DFT results

Q: What does MS2 give for ordered W0.5Mo0.5Se0.5Te1.5 (P3m1)?
A: The theoretical band gap is 0.68 eV.

Q: What does PET-OMat-S+D3(BJ) (machine-learned potential) give for ordered ZrS1.5Se0.5 (P3m1)?
A: The elastic constant C44 is 14.46 GPa and the Poisson's ratio (Hill average) is 0.222.

Task: estimate the DFT (LDA) result for D022 titanium trialuminide (at 3 GPa).
Answer: theoretical band gap 0.00 eV
Measurements on TiAl3 (phase not stated) at ambient pressure find a band gap of 0 eV (metallic, no gap).

Q: What does PET-MAD-S 1.6 (machine-learned potential) give for Ta3VO10 (Pm) (-1.5% biaxial strain in the (100) plane)?
A: The lowest optical phonon at the zone centre (negative if imaginary) is -81.86 cm⁻¹.

Task: estimate the PET-OMat-S (machine-learned potential) result for ZnSnPAs (Pmm2).
Answer: shear modulus (Hill average) 34.29 GPa, Young's modulus (Hill average) 86.06 GPa, Poisson's ratio (Hill average) 0.255, longitudinal speed of sound in a polycrystal 4.627 km/s, transverse speed of sound in a polycrystal 2.653 km/s and elastic Debye temperature 301.2 K

Task: estimate the DFT-PBE result for Pb2TiSnO6 (Pmm2).
Answer: electron effective mass 0.61 electron masses

Task: estimate the DFT (LDA) result for NaCl-type indium(II) telluride (at 4 GPa).
Answer: volume 26.4 Å³ per atom
In experiments on InTe (Fm-3m) at ambient pressure, the volume is 29.22 Å³/atom (diffraction).

Q: What does DFT-r2SCAN give for a sheet of zinc(II) chloride?
A: The theoretical smallest direct gap is 5.386 eV.

Task: estimate the DFT-PBEsol result for a sheet of HfVSe4.
Answer: work function 5.35 eV

Task: estimate the rVV10 result for alpha-tin(II) oxide (P4/nmm) (-2% biaxial strain in the (001) plane).
Answer: lattice constant a 3.812 Å, lattice constant c 5.048 Å, density 6.098 g/cm³, mean distance to the nearest neighbour 2.248 Å, shortest distance from O to its first shell of neighbours 2.248 Å and longest distance from O to its first shell of neighbours 2.248 Å
In the lab, unstrained SnO (tetragonal, P4/nmm) shows a = 3.77 Å and a density of 6.446 g/cm³ (273 K).

Task: estimate the GW (G0W0@PBE) result for 2H-CuInO2 (P63/mmc).
Answer: theoretical band gap 1.47 eV

Q: What does DFT-PBEsol give for Sc3C2I (P-3m1) (remark: doubtful: the gap is so narrow that the bands may be crossed or inverted)?
A: The theoretical band gap is 0.13 eV.

Task: estimate the HSEsol result for In3PAs2 (P3m1) (on the lattice of In3PSb2).
Answer: theoretical band gap 0.00 eV
In experiments on unstrained In3PAs2 (alloy, F-43m), the band gap is 0.7 eV (0 K, transmission edge and photoluminescence).

Q: What does DFT-PBEsol give for scandium monoarsenide (Fm-3m) (on the lattice of ScP)?
A: The bulk modulus is 131 GPa.

Task: estimate the DFT-PBEsol result for ZrO2 (P42/nmc) (-1% uniaxial strain along [001]).
Answer: lowest optical phonon at the zone centre (negative if imaginary) 124.9 cm⁻¹

Q: What does PBE+D3 give for Al4As3Sb (Amm2)?
A: The lowest optical phonon at the zone centre (negative if imaginary) is 56.55 cm⁻¹.

Task: estimate the SevenNet-0+D3(BJ) (machine-learned potential) result for ordered In0.25Ga0.75S (P3m1).
Answer: bulk modulus 31 GPa

Task: estimate the PBE+D2 result for 1T-ZrSe2 (P-3m1) (on the lattice of SnSe2).
Answer: theoretical band gap 0.18 eV
As measured, unstrained ZrSe2 (P-3m1) has a band gap of 1.2 eV.

Q: What does DFT-PBEsol give for Al2BN3 (P3m1)?
A: The theoretical band gap is 4.27 eV.

Task: estimate the rev-vdW-DF2 result for FeSe (P4/nmm) (remark: doubtful).
Answer: density of states within about 0.2 eV of the Fermi level 0.754 states/eV per atom and mean Fermi velocity 2.443 10⁵ m/s

Q: What does DFT-r2SCAN give for a sheet of ordered W0.5Mo0.5Se2?
A: The theoretical smallest direct gap is 1.562 eV.

Q: What does PBE+D3(BJ) give for ordered Mg0.25Cd0.25Zn0.5Te (Cm) (+2.25% biaxial strain in the (001) plane, other dimensions held)?
A: The hole mass (harmonic mean over directions) is 0.237 m_e, the energy relative to the unstrained cell is 9.552 meV/atom and the mean in-plane stress, positive in tension is 2.111 GPa.

Q: What does DFT (LDA) give for Ti3C2Ge MAX phase (+2.4% biaxial strain in the (0001) plane)?
A: The theoretical band gap is 0.00 eV.
Experimentally, unstrained Ti3C2Ge (MAX phase, P63/mmc) has a band gap of 0 eV (a metal, no gap).

Task: estimate the MACE-MPA-0 (machine-learned potential) result for HfTi3Si4 (Pm) (+1% biaxial strain in the (001) plane).
Answer: energy relative to the unstrained cell 2.337 meV/atom and mean in-plane stress, positive in tension 2.425 GPa